DFT results

Crystal & Space group & Case & Method & Remark & Result & experiment \\
\hline
ZnGa$_{2}$SeTe$_{3}$ & P1, triclinic & ordering with P1 symmetry, 42% of pairs unlike & HSE06 & - & mass density 5.410 g cm⁻³; avg. NN distance r$_{NN}$ 2.558 Å; lattice parameter along the a axis 7.153 Å; cell length b 7.187 Å; unit-cell parameter c 8.391 Å & - \\
CBrN & I4mm, tetragonal & at a pressure of 2 GPa & rev-vdW-DF2 & - & theoretical minimum direct energy gap 4.116 eV & - \\
Ni6Al5Sn & Cmmm & - & PBEsol & - & V/N 12.3 Å^3/atom & - \\
D019 WIr$_{3}$ & - & under biaxial strain of +0.8% in the (11-20) plane & PBEsol & - & DOS near E$_{F}$ (about ±0.2 eV) 0.534 states/eV per atom; strain energy per atom 4.487 meV/atom; mean biaxial stress (tension positive) 6.207 GPa & - \\
GaAl2As3 & P3m1 & +2.4% biaxial strain in the (0001) plane & HSE06 & - & lattice parameter along the a axis 4.109 Å; unit-cell parameter c 19.45 Å; mass density 4.069 g cm⁻³; avg. NN distance r$_{NN}$ 2.462 Å; d$_{min}$(Al–first shell) 2.459 Å; longest Al–neighbour distance in the first coordination sphere 2.497 Å & - \\
Ga$_{2}$Al$_{2}$NSb$_{3}$ & P3m1, trigonal & - & LDA & - & DOS near E$_{F}$ (about ±0.2 eV) 0.127 states/eV per atom & - \\
Ta$_{5}$Nb$_{2}$ & I4/mmm, tetragonal & under biaxial strain of -1.5% in the (001) plane & PBEsol+DMFT & - & highest long-lived on-site d-electron moment in the paramagnetic (PM) phase 0.138 Bohr magnetons; instantaneous d-shell moment (maximum over sites) 1.736 Bohr magnetons; effective mass enhancement 1.035 & - \\
Nb$_{2}$Cu & P6$_{3}$/mmc, hexagonal & - & WC & - & DOS near E$_{F}$ (about ±0.2 eV) 0.919 states/eV per atom & - \\
Ca3Ga2O6 & R-3c & - & SevenNet-0+D3(BJ) (machine-learned potential) & - & V/N 13.7 Å^3/atom & - \\
CrNi$_{2}$Al$_{3}$ & P4/mmm, tetragonal & under biaxial strain of +1% in the (001) plane & MACE-MPA-0 (machine-learned potential) & not the ground state & V/N 12.7 Å^3/atom & - \\
MgAl2SnO6 & P-3m1 & - & SCAN0 & - & energy at which optical absorption first reaches 10 per micrometre 7.159 eV; reflectivity at 589 nm 6.949 %; real refractive index (589 nm) 1.716; optical constant k at λ = 589 nm 0.000; real refractive index (193 nm) 1.845; optical constant k at λ = 193 nm 0.083 & - \\
manganese aluminum & P4/mmm, tetragonal & [110] axis strained uniaxially by +1.5% & r2SCAN & - & DOS near E$_{F}$ (about ±0.2 eV) 0.514 states/eV per atom; average v$_{F}$ 5.184 10⁵ m/s; spin polarization near E$_{F}$ -46.48 %; maximum spin magnetic moment on a single atom 2.724 Bohr magnetons; strain energy per atom 1.553 meV/atom; axial stress under uniaxial loading (tensile positive) 2.409 GPa & unstrained MnAl (τ, P4/mmm): ordered moment = 1.94 μB (for Mn) \\
La9Co2NiBi3 & P-3m1 & +2.4% uniaxial strain along [1-100], other dimensions held & r2SCAN & - & avg. NN distance r$_{NN}$ 2.804 Å; d$_{min}$(Co–first shell) 2.580 Å; longest Co–neighbour distance in the first coordination sphere 2.844 Å & - \\
PdSr$_2$I & P2$_1$/m, #11 & - & PBEsol & - & V/N 32.3 Å^3/atom & - \\
La4As2SbBi & P2/m & +2.4% uniaxial strain along [100], other dimensions held & r2SCAN & - & DOS near E$_{F}$ (about ±0.2 eV) 0.068 states/eV per atom; strain energy per atom 5.812 meV/atom; axial stress under uniaxial loading (tensile positive) 2.373 GPa & - \\
Sn2ReS3Se3 & Cm & - & HSE06 & - & DOS near E$_{F}$ (about ±0.2 eV) 0.120 states/eV per atom & - \\
BaAg$_{2}$SiO$_{3}$Se & Cmm2, orthorhombic & under biaxial strain of +2% in the (100) plane & HSE06 & - & theoretical minimum direct energy gap 1.494 eV; strain energy per atom 3.116 meV/atom; mean biaxial stress (tension positive) 1.319 GPa & - \\
CsScS$_{2}$ & P6$_{3}$/mmc, hexagonal & in the unit cell of CsTmS$_{2}$ & MACE-MPA-0 (machine-learned potential) & - & single-crystal elastic constant C44 17.94 GPa; polycrystalline Poisson's ratio ν (Hill average) 0.221; isotropic aggregate V$_{P}$ 4.137 km s⁻¹; S-wave velocity of the polycrystalline material 2.477 km s⁻¹; elastic Debye temperature θ$_{D}$ 267.0 K & - \\
ScMnGe & Pnma, orthorhombic & - & optPBE-vdW & not the ground state & V/N 16.6 Å^3/atom & - \\
Co$_{2}$Pt$_{2}$PdNi & P4mm, tetragonal & under biaxial strain of -0.75% in the (001) plane & PBEsol & - & DOS near E$_{F}$ (about ±0.2 eV) 1.071 states/eV per atom; spin polarization near E$_{F}$ -58.62 %; maximum spin magnetic moment on a single atom 1.880 Bohr magnetons; strain energy per atom 1.560 meV/atom; mean biaxial stress (tension positive) -2.689 GPa & - \\
C14H24Ge2 & C2/m & - & r²SCAN+D3(BJ) & doubtful & hole eff. mass (directional harmonic avg.) 2.666 m₀ & - \\
CrTi$_{2}$ZrN$_{4}$ & R3m, rhombohedral & - & MACE-MPA-0 (machine-learned potential) & - & single-crystal elastic constant C44 142.7 GPa; polycrystalline Poisson's ratio ν (Hill average) 0.283; isotropic aggregate V$_{P}$ 8.044 km s⁻¹; S-wave velocity of the polycrystalline material 4.425 km s⁻¹; elastic Debye temperature θ$_{D}$ 682.6 K & - \\
L12 Pt3Sn & Pm-3m & +2% uniaxial strain along [111] & vdW-DF-cx & - & DOS near E$_{F}$ (about ±0.2 eV) 0.312 states/eV per atom; average v$_{F}$ 2.955 10⁵ m/s; strain energy per atom 4.274 meV/atom; axial stress under uniaxial loading (tensile positive) 4.291 GPa & - \\
HfSnZnN & Cmcm, orthorhombic & - & HISS & - & theoretical band-gap energy 0.00 eV & - \\
La$_{2}$PdNiSn$_{2}$ & P-6m2, hexagonal & - & PBEsol+DMFT & - & highest long-lived on-site d-electron moment in the paramagnetic (PM) phase 0.147 Bohr magnetons; instantaneous d-shell moment (maximum over sites) 1.025 Bohr magnetons; effective mass enhancement 1.201 & - \\
ZrNAt & Pmmn, orthorhombic & - & vdW-DF2 & - & theoretical minimum direct energy gap 0.916 eV & - \\
WZ aluminium arsenide & - & [0001] axis strained uniaxially by +2% & PBEsol+D3 & - & V/N 23.2 Å^3/atom & unstrained AlAs (F-43m): volume = 22.67 Å³/atom (diffraction) \\
CdHfN2 & P3m1 & - & r²SCAN+D3(BJ)-ATM & - & formation energy from the elements -1.00 eV atom⁻¹ & - \\
C4H6I2N2Zn & Cmcm & at 8 GPa & r²SCAN+D3(BJ) & - & V/N 12.2 Å^3/atom & C4H6I2N2Zn (Cmcm) at ambient pressure: volume = 17.37 Å³/atom (220 K, diffraction) \\
Al$_{2}$TaNbO$_{8}$ & Pnc2, orthorhombic & at a pressure of 12 GPa & r2SCAN & - & hole eff. mass (directional harmonic avg.) 1.452 m₀ & - \\
CoPt$_{6}$Ni & P4/mmm, tetragonal & - & PET-OMat-S (machine-learned potential) & - & formation energy from the elements -0.07 eV atom⁻¹ & - \\
lead borophosphate & P3$_{1}$21, trigonal & - & HSE06+BSE & - & ground-state direct-exciton binding energy 0.794 eV; optical gap (lowest bright exciton) 5.447 eV; refractive index at 589 nm including excitonic effects 1.960 & - \\